Calculated properties

cubic BaPt (Pm-3m)
functional: r2SCAN+rVV10
formation energy: -0.8 eV per atom

4H-SiC crystal grown in hydrogen (10^−1 bar, 2200 °C, anion share 1) with Al incorporated at 10^20.7 cm⁻³ and then heat-treated at 1200 °C
functional: VASP (PBEsol with hybrid band edges)
remark: hydrogen from H2 or its compound with the anion, whichever gives it the lower chemical potential; in holes, at the solubility limit
log10 of the doping limit per cm³: 18.02

YIr2Si2 (P4/nmm)
functional: r²SCAN
volume: 17 Å³ per atom
lab value: volume 16.12 Å³/atom (293 K, diffraction)

tetragonal GdNi2B2C (I4/mmm)
functional: r²SCAN
density: 7.84 g/cm³
energy above competing phases: -29 meV/atom
cohesive energy: 6.08 eV/atom
states at Fermi level: 0.41 per eV per atom

hexagonal CaCuSb(0001) surface (P63/mmc)
functional: r2SCAN+rVV10
surface energy: 1.1 J/m²

tetragonal Y2RuGa(102) surface (P4/mmm)
functional: r2SCAN+rVV10
work function: 3.4 eV

tetragonal NbPt5P (P4/mmm)
functional: PBEsol
formation energy: -0.5 eV per atom

10^19.6 cm⁻³ Ga-doped Ge–50 at.% Si grown at a temperature of 900 °C
functional: our DFT code (r2SCAN)
remark: in holes, at the solubility limit
log10 of the doping limit per cm³: 20.70